Computed values

Compound, Space group, Case, Method, Remark, Theoretical band gap [eV], measured
MgHg₂Cd₈ReS₁₂, P1, -, r²SCAN+rVV10, -, 0.00, -
CoNbO4, P2/c, -, DFT (r2SCAN), -, 1.09, -
tetragonal LiMnO₂, I4₁/amd, -, r²SCANh, -, 2.79, -
Ba₄Ta₂S₉, P2/c, -, G0W0 with spin-orbit coupling, -, 2.56, -
La₂ZnO₄, I4/mmm, -, hybrid DFT (HSE06), -, 1.94, -
N-YAM (Y₄Si₂O₇N₂), -, -, hybrid DFT (HSE06), -, 5.09, -
BiW₂O₆, C2/c, -, DFT (r2SCAN), -, 0.00, -
Cu17ZnP9, I-4m2, -, revTPSS, -, 0.00, -
Cm3NbO7, C2221, -, hybrid DFT (HSE06), -, 3.62, -
LiNd₅S₈, I-4, -, GW (G₀W₀@r²SCAN), 4f levels left out, 3.18, -
CaNiO₃, Pnma, -, hybrid DFT (HSE06), -, 0.77, -
cotunnite-type SnCl₂, Pnma, -, DD-r²SCANH with spin-orbit coupling, -, 4.56, band gap = 3.9 eV
MgZn₄O₅, P4₂/m, -, r²SCAN+rVV10, -, 1.59, "Mg0.2Zn0.8O (wurtzite, P63mc): band gap = 3.58 eV (film, 300 K, UV-Vis transmittance and reflectance)"
LiGeTa₂O₆, R3m, -, DFT (r2SCAN), -, 0.00, -
HfZr2N4, I-42d, -, TASK, -, 1.38, -
Bi2O(SeO3)(SeO4), P-1, -, HSE06+D3, -, 4.15, -
Bi₃₁RuO₄₈, R3, -, hybrid DFT (HSE06), -, 2.09, -
Hf2TiO6, P-1, -, hybrid DFT (HSE06), -, 4.86, -
Dy2O3, P-3m1, -, GW (G₀W₀@r²SCAN), 4f levels left out, 6.38, Dy2O3 (Ia-3): band gap = 4.9 eV
Ba₂HfS₄, I4/mmm, -, hybrid DFT (HSE06), -, 1.63, -
Cu₂TiO₃, P6₃/mmc, without spin polarization, hybrid DFT (HSE06), -, 3.75, -
NbSe2S2, C2/m, -, G0W0 with spin-orbit coupling, -, 1.60, -
Mg₂TaN₃, C2/m, -, hybrid DFT (HSE06), -, 2.15, -
InOF, Pmmn, -, hybrid DFT (HSE06), -, 3.01, -